formula  symmetry  case  theory  remark  result  experiment
Ba2GdInSe5  Cmc21  -  optB88-vdW  -  calculated least direct gap 0.98 eV  band gap 2.24 eV (diffuse reflectance)
Pt  Fm-3m  -  HSEsol  -  volume 14.9 Å³/atom  volume 15.09 Å³/atom (diffraction)
RbAg2SbS4  P3221  -  revPBE  it relaxed far from the starting structure  energy of formation -0.38 eV/atom  -
LaV2Al20  Fd-3m  -  PBE+D3  -  volume 16.2 Å³/atom  volume 16.99 Å³/atom (diffraction)
Bi4Ge3O12  I-43d  -  BLYP  -  elastic constant C33 90.0 GPa; elastic constant C44 35.9 GPa; elastic constant C66 35.9 GPa  C44 43.6 GPa (single crystal, 298 K)
C40 NbSi2  -  r2SCAN-optimized structure  RPA  -  cohesive energy 5.80 eV per atom  -
delafossite CuAlO2  R-3m  -  HSE06+D3  -  calculated least direct gap 3.95 eV  -
zinc-blende CdS  F-43m  -  GGA-PBEsol  -  volume 24.7 Å³/atom  volume 24.81 Å³/atom (diffraction)
H4B2O4  P21/c  -  r2SCANh  -  lattice constant a 7.443 Å; lattice constant b 7.644 Å; lattice constant c 7.059 Å; cell angle β 116.44 degrees  -
KInS2  C2/c  -  r2SCAN+D3  -  calculated least direct gap 2.71 eV  -
PbFeO(BO3)  Pnma  -  PBE0, Reuss's bound, as under hydrostatic pressure  -  bulk modulus 55 GPa  -
EuCdGeSe4  Ama2  -  optB88-vdW  -  energy of formation -0.89 eV/atom  -